Calculations on zinc-blende BP ((001) in-plane biaxial strain of +1.5%) with PET-OMat-S (machine-learned potential) (remark: without LO-TO splitting) yield a top optical phonon of 783 cm-1. Measurements on unstrained BP (zinc blende, F-43m) find a highest zone-centre phonon of 794 cm⁻¹ (300 K, Raman scattering).
With r2SCAN+D3(BJ), we obtain for Li2AuAs (Fm-3m, no. 225) (remark: without LO-TO splitting) a top optical phonon of 362 cm-1.
With LDA, we obtain for InGaSb2 (P3m1) (remark: without LO-TO splitting) a top optical phonon of 210 cm-1.
With PET-OMAD-S (machine-learned potential), we obtain for cubic Cs3Sb (remark: without LO-TO splitting) a top optical phonon of 73 cm-1.
Calculations on InAlSb2 (R3m) (+4.5% shear strain between [11-20] and [0001]) with PBE+D3 (remark: without LO-TO splitting) yield a top optical phonon of 307 cm-1.
Calculations on In3PBi2 (P3m1) with PET-OMat-S (machine-learned potential) (remark: without LO-TO splitting) yield a top optical phonon of 267 cm-1.
With MACE-MPA-0 (machine-learned potential), we obtain for CaZnAsI (Pmm2, no. 25) (remark: without LO-TO splitting) a top optical phonon of 270 cm-1.
Calculations on NiSi3P4 (I-42m, no. 121) (at a pressure of 2 GPa) with PBE (remark: without LO-TO splitting) yield a top optical phonon of 499 cm-1.
With r2SCAN, we obtain for SrAl2ZrO6 (R32, no. 155) (remark: without LO-TO splitting) a top optical phonon of 797 cm-1.
Calculations on WCo (P-6m2) (on the lattice of WRu) with SevenNet-0 (machine-learned potential) (remark: without LO-TO splitting) yield a top optical phonon of 85 cm-1.
Calculations on ordered Ge0.1Si0.9 (I-4, no. 82) with SevenNet-0 (machine-learned potential) (remark: without LO-TO splitting) yield a top optical phonon of 405 cm-1.
With PBE, we obtain for wurtzite InSb ((10-10) in-plane biaxial strain of -1%) (remark: without LO-TO splitting) a top optical phonon of 170 cm-1. As measured, unstrained InSb (zincblende, F-43m) has a highest zone-centre phonon of 179.6 cm⁻¹ (300 K, polarized micro-Raman).
With PBE+D2, we obtain for LiBr (P63/mmc, no. 194) ((10-10) in-plane biaxial strain of -3%) (remark: without LO-TO splitting) a top optical phonon of 480 cm-1. Experiment gives LiBr (Fm-3m) a highest zone-centre phonon of 170 cm⁻¹ (film, far-infrared transmission).
With GFN1-xTB (tight binding), we obtain for an ultrathin sheet of WSSe (-1.6% in-plane biaxial strain) (remark: without LO-TO splitting) a top optical phonon of 430 cm-1.
Calculations on CsRbTiCl6 (F-43m, no. 216) with LDA (remark: without LO-TO splitting) yield a top optical phonon of 341 cm-1.
With SevenNet-l3i5 (machine-learned potential), we obtain for antiperovskite La3InN (Pm-3m) (remark: without LO-TO splitting) a top optical phonon of 150 cm-1.
With r2SCAN, we obtain for cubic V3Si (keeping the V3Ge lattice) (remark: without LO-TO splitting) a top optical phonon of 327 cm-1.
With r2SCAN, we obtain for beta-PbF2 (strained +4.5% in shear between [110] and [001]) (remark: without LO-TO splitting) a top optical phonon of 255 cm-1. In experiments on unstrained PbF2 (Fm-3m), the highest zone-centre phonon is 257 cm⁻¹ (300 K, Raman scattering).
With PBE, we obtain for NbGa3 (I4/mmm) (at 5 GPa) (remark: without LO-TO splitting) a top optical phonon of 260 cm-1.
Calculations on In2GaTl2Sb5 (Imm2, no. 44) with MACE-MPA-0 (machine-learned potential) (remark: without LO-TO splitting) yield a top optical phonon of 184 cm-1.
Calculations on InP (under uniaxial strain of -1.5% in the [110] direction, other dimensions fixed) with SevenNet-0+D3(BJ) (machine-learned potential) (remark: without LO-TO splitting) yield a top optical phonon of 282 cm-1. In the lab, unstrained InP (zinc blende, F-43m) shows a highest zone-centre phonon of 302 cm⁻¹ (confocal micro-Raman).
Calculations on an ultrathin sheet of WSe2 with PBEsol (remark: without LO-TO splitting) yield a top optical phonon of 266 cm-1.
With PET-OMat-S (machine-learned potential), we obtain for ordered In0.4Ga0.6As (R3m, no. 160) (remark: without LO-TO splitting) a top optical phonon of 249 cm-1. Experimentally, In0.4Ga0.6As (alloy, F-43m) has a highest zone-centre phonon of 260 cm⁻¹ (far-infrared reflectivity).
Calculations on ordered PbTe0.5S0.5 (R-3m, no. 166) with PBE (remark: without LO-TO splitting) yield a top optical phonon of 158 cm-1.